{"compound": "KNaPH", "space_group": "#156", "method": "DFT (PBEsol)", "hole eff. mass (directional harmonic avg.) [m_0]": 1.021, "Hill-averaged shear modulus GH [GPa]": 9.76, "Young's modulus (Voigt–Reuss–Hill average) [GPa]": 25.02, "c11 [GPa]": 47.72, "c12 [GPa]": 19.53}
{"compound": "L10 iron platinum", "space_group": "#123", "system": "pressurized to 8 GPa", "method": "DFT (PBEsol)", "magnetic moment [μB/atom]": 1.57, "experiment": "FePt (P4/mmm) at ambient pressure: net moment 1.7 μB/atom"}
{"compound": "AgAlSiO4", "space_group": "#82", "method": "DFT (r2SCAN)", "average electron effective mass [m_0]": 0.46}
{"compound": "Ta5Mn4Ni", "space_group": "#123", "method": "DFT (PBEsol)", "density of states within about 0.2 eV of the Fermi energy [states/eV per atom]": 0.579}
{"compound": "Ni2Al", "space_group": "#139", "method": "DFT (LDA)", "bulk modulus [GPa]": 203}
{"compound": "NaLiTlPO4", "space_group": "#82", "method": "WC", "average electron effective mass [m_0]": 0.67}
{"compound": "HgSnSe", "space_group": "#129", "method": "DFT (r2SCAN)", "formation energy [eV/atom]": -0.27}
{"compound": "SbO2IF8", "space_group": "#14", "method": "r2SCAN+D3(BJ)", "remark": "without LO-TO splitting", "highest-frequency Γ mode without LO–TO splitting [cm^-1]": 843}
{"compound": "U2Pd2Sn", "space_group": "#127", "method": "DFT (r2SCAN)", "remark": "doubtful: it includes the strain energy of another functional's geometry", "formation energy [eV/atom]": -0.45}
{"compound": "CO2", "space_group": "R-3c", "system": "at 1 GPa", "method": "r2SCAN+D3(BJ)", "remark": "doubtful", "hole eff. mass (directional harmonic avg.) [m_0]": 4.154}
{"compound": "Zr3PtS6Se2", "space_group": "#156", "method": "PET-OMat-S (machine-learned potential)", "remark": "doubtful: it includes the strain energy of another functional's geometry", "formation energy [eV/atom]": -1.23}
{"compound": "InAl3PBi3", "space_group": "Pmm2", "method": "SCAN+rVV10", "remark": "doubtful: it includes the strain energy of another functional's geometry", "formation energy [eV/atom]": -0.09}
{"compound": "C8H4As2", "space_group": "#14", "system": "pressurized to 4 GPa", "method": "r2SCAN+D3(BJ)", "mean atomic volume [Å³ per atom]": 11.6}
{"compound": "CdHgZn2Te4", "space_group": "#6", "system": "+2.4% biaxial strain parallel to (001), zero out-of-plane strain", "method": "DFT (r2SCAN)", "calculated energy gap [eV]": 0.57}
{"compound": "Cu2Bi", "space_group": "#194", "method": "vdW-DF-C09", "remark": "doubtful: it includes the strain energy of another functional's geometry", "formation energy [eV/atom]": 0.42}
{"compound": "famatinite Cu3SbS4", "system": "+0.5% strain applied along the [001] axis", "method": "PBEsol+D3", "calculated energy gap [eV]": 0.00, "experiment": "unstrained Cu3SbS4 (famatinite, I-42m): band gap 0.74 eV (298 K)"}
{"compound": "Sc2TeS", "space_group": "#160", "system": "under biaxial strain of +2% in the (10-10) plane", "method": "DFT (PBEsol)", "remark": "doubtful: the k-mesh, or the interpolation on it, may be too coarse", "density of states within about 0.2 eV of the Fermi energy [states/eV per atom]": 0.222, "average vF [10⁵ m/s]": 2.870}
{"compound": "half-Heusler titanium cobalt antimonide", "method": "DFT (PBEsol)", "mean atomic volume [Å³ per atom]": 16.4}
{"compound": "LaZnGe", "space_group": "P63/mmc", "system": "on the lattice of CaZnGe", "method": "hybrid DFT (HSE06)", "bulk modulus [GPa]": 90}
{"compound": "InAl3PSb3", "space_group": "Pmm2", "method": "DFT (r2SCAN)", "bulk modulus [GPa]": 59}
{"compound": "Mg2AgAlTe4", "space_group": "#121", "method": "vdW-DF-cx", "Hill-averaged shear modulus GH [GPa]": 12.25, "Young's modulus (Voigt–Reuss–Hill average) [GPa]": 33.49, "c11 [GPa]": 53.09, "c12 [GPa]": 38.50, "c13 [GPa]": 36.22}
{"compound": "3R-molybdenum diselenide", "space_group": "#160", "method": "r2SCAN+D3(BJ)", "average electron effective mass [m_0]": 0.61, "experiment": "MoSe2 (P63/mmc): electron mass 0.8 m_e (monolayer)"}
{"compound": "Mg2Sc6O", "space_group": "Fm-3m", "system": "-3.6% biaxial strain in the (001) plane, other dimensions held", "method": "BEEF-vdW", "density of states within about 0.2 eV of the Fermi energy [states/eV per atom]": 1.057, "strain-induced change in total energy [meV atom⁻¹]": 26.85, "mean in-plane stress σ∥ (positive = tensile) [GPa]": -6.135}
{"compound": "PtCo2Pd", "space_group": "P3m1", "system": "on the lattice of FeCo2Pd", "method": "hybrid DFT (HSE06)", "density of states within about 0.2 eV of the Fermi energy [states/eV per atom]": 0.539, "spin polarisation near the Fermi level [%]": -56.70, "largest atomic spin magnetic moment [μB]": 2.145}
{"compound": "SnTiO3", "space_group": "Amm2", "method": "MACE-MPA-0 (machine-learned potential)", "softest optical mode frequency at q = 0 (negative if unstable) [cm^-1]": 24.58}
{"compound": "cadmium aluminate", "space_group": "#74", "system": "under biaxial strain of +1.5% in the (001) plane", "method": "DSH", "calculated energy gap [eV]": 5.20}
{"compound": "Cr3Rh13", "space_group": "#38", "method": "DFT (r2SCAN)", "remark": "doubtful", "magnetic moment [μB/atom]": 0.28}
{"compound": "Pd2Cu3Au3", "space_group": "P2/m", "method": "DFT (r2SCAN)", "ρ [g cm⁻³]": 13.90, "mean nearest-neighbor separation [Å]": 2.673, "unit-cell parameter a [Å]": 4.643, "b-axis length [Å]": 2.832, "c [Å]": 9.131, "cell angle beta (conventional cell) [degrees]": 98.30}
{"compound": "CrTi3P4", "space_group": "#10", "method": "hybrid DFT (HSE06)", "remark": "not the ground state", "density of states within about 0.2 eV of the Fermi energy [states/eV per atom]": 0.383, "spin polarisation near the Fermi level [%]": 0.51, "largest atomic spin magnetic moment [μB]": 2.897}
{"compound": "lanthanum yttrium oxide", "space_group": "#156", "method": "DFT (PBEsol)", "remark": "without LO-TO splitting", "highest-frequency Γ mode without LO–TO splitting [cm^-1]": 492}
{"compound": "SiC2N4", "space_group": "#224", "system": "+3.6% biaxial strain parallel to (111), zero out-of-plane strain", "method": "GW (G0W0@HSE06)", "onset energy of strong light absorption (abs. coeff. 10/μm) [eV]": 7.681, "power reflection coefficient at 589 nm [%]": 4.056, "optical constant n at 589 nm": 1.504, "extinction coefficient k at 589 nm": 0.000, "optical constant n at 193 nm": 1.779, "extinction coefficient k at 193 nm": 0.000}
{"compound": "KAg2TlSe2", "space_group": "#164", "method": "DFT (PBEsol)", "c44 [GPa]": 14.85, "ν (Hill average)": 0.300, "isotropic aggregate VP [km/s]": 2.958, "speed of sound (shear waves, polycrystal) [km/s]": 1.582, "θD from elastic constants [K]": 178.2}